Computed values

| compound | symmetry | system | theory | remark | result | observed |
|---|---|---|---|---|---|---|
| Bi1 Rh1 Zr1 | F-43m | - | MACE-MPA-0+D3(BJ) (machine-learned potential) | - | Voigt–Reuss–Hill shear modulus 59.38 GPa; Young's modulus (Voigt–Reuss–Hill average) 157.3 GPa; c11 224.6 GPa; c12 111.8 GPa; c44 61.43 GPa; Voigt-Reuss-Hill Poisson ratio ν_VRH 0.325 | - |
| cubic CsCdCl3 | Pm-3m | - | HSE06 | - | lattice constant a 5.287 Å; density 3.952 g cm⁻³; average nearest-neighbor distance 2.862 Å | a = 5.2 Å (diffraction); CsCdCl3 (P63/mmc): density 3.96 g/cm³ (single crystal, measured density) |
| Bi1 Si1 Te3 | R-3 | - | rVV10 | - | directionally averaged hole effective mass (harmonic mean) 0.253 m_e; Voigt–Reuss–Hill shear modulus 13.57 GPa; Young's modulus (Voigt–Reuss–Hill average) 34.74 GPa; c11 59.24 GPa; c12 19.72 GPa | - |
| N3 Ti2 Zr1 | P-6m2 | - | GGA-PBEsol | - | theoretical band gap Eg 0.0 eV | - |
| Ba2MgSe2I2 | I4/mmm | on the lattice of Ba2MgS2I2 | GGA-PBEsol | - | ε(0) 14 | - |
| Ge1 Ir1 Ti1 | P63/mmc | - | r²SCAN | doubtful | density of states within about 0.2 eV of the Fermi energy 0.564 states/eV per atom | - |
| C2 Nb1 Ti3 | R-3m | - | MACE-MPA-0 (machine-learned potential) | - | bulk elastic modulus 158 GPa | - |
| VRh | P4/mmm | - | r²SCAN | - | density of states within about 0.2 eV of the Fermi energy 1.044 states/eV per atom; mean Fermi speed 4.542 10⁵ m/s | - |